Calculated properties

crystal, space group, case, functional, volume [Å³/atom], lab value
V3Co2Ru4Be3, P3m1, -, DFT (r2SCAN), 11.5, -
LiMn6Ge4Si2, P6/mmm, -, DFT (r2SCAN), 13.8, -
CsCl-type RhGa, -, -, DFT (r2SCAN), 13.5, volume = 13.55 Å³/atom (diffraction)
Co3O2(BO3), P2/m, -, r2SCAN+U, 9.2, Co3O2(BO3) (Pbam): volume = 9.47 Å³/atom (diffraction)
Hg2FeWO6, P-1, -, r2SCAN+U, 12.2, -
Co2Pd5Sn, P4/mmm, -, DFT (PBE), 15.0, -
Ti2ReRu3Ge2, Pn-3m, -, DFT (r2SCAN), 14.0, -
Mn2FeCl6, P-421m, -, r2SCAN+U, 22.5, -
Tl2CrTiCl6, C2/m, -, DFT (r2SCAN), 26.0, -
AgIO3, P2_12_12_1, -, DFT (PBEsol), 15.1, AgIO3 (Pca21): volume = 15.94 Å³/atom (diffraction)
AgHgSI, P2_12_12_1, -, r2SCAN+rVV10, 28.8, AgHgSI (Pmma): volume = 29.06 Å³/atom (diffraction)
LiV3O4, I4/mmm, -, r2SCAN+U, 9.3, -
NiMn2VO6, P-1, -, r2SCAN+rVV10, 9.8, -
Hf2Fe, Fd-3m, -, DFT (r2SCAN), 18.3, volume = 18.29 Å³/atom (diffraction)
quadruple perovskite DyCu3Fe4O12, Im-3, -, r2SCAN+U, 10.0, "volume = 9.78 Å³/atom (300 K, diffraction)"
PdPtSe2, Pmna, -, r2SCAN+rVV10, 21.4, -
BaMg2Pb2, P4/nmm, -, DFT (PBE), 31.3, volume = 30.27 Å³/atom (diffraction)
BaMgSiS4, I-4, -, r2SCAN+rVV10, 25.3, -
Ba12Cr10O25(BO3)2, R3, -, r2SCAN+U, 14.6, -
BaRu2O6, P-31m, -, DFT (r2SCAN), 15.1, -
CrSbTe, P2_1/c, -, r2SCAN+rVV10, 24.3, -
SbSI, Pnma, -, DFT (r2SCAN), 31.9, volume = 29.73 Å³/atom (diffraction)
EuZr(BO3)2, R-3c, -, DFT (r2SCAN), 12.2, -
Cu3CdTi4O12, Im-3, -, DFT (r2SCAN), 10.1, volume = 10.09 Å³/atom (diffraction)
Li2InAlS4, P-42m, -, r2SCAN+rVV10, 20.8, -
BaRuH8, I-4m2, -, DFT (r2SCAN), 10.4, -
TiCuBe4, Cmmm, -, DFT (r2SCAN), 10.0, -
LaCoI, P-3m1, -, r2SCAN+rVV10, 29.4, -
FeTa2VO8, P2, -, r2SCAN+U, 10.9, -
LiVO2, Cm, without spin polarization, r2SCAN+U, 8.4, -
MoP2O7, P2_1, -, r2SCAN+U, 13.8, MoP2O7 (Pa-3): volume = 12.53 Å³/atom (diffraction)
CsBaBi, P-62m, -, r2SCAN+rVV10, 48.5, -